Computed values

HfTaPdSb3 (I212121); PBEsol; computed band-gap energy: 0.00 eV
TaMoN (P4/nmm); vdW-DF2; average volume per atom: 13.3 Å^3/atom [measured: volume 12.34 Å³/atom (diffraction)]
CsKS (F$\bar{4}$3m); PBEsol; formation energy: -1.05 eV/atom
TaNiP (P6$_{3}$/mmc), on the lattice of HfNiP; LDA; N(E) within ~0.2 eV of E$_{F}$: 0.331 states/eV per atom; largest single-site spin moment (m$_{max}$): 0.000 μB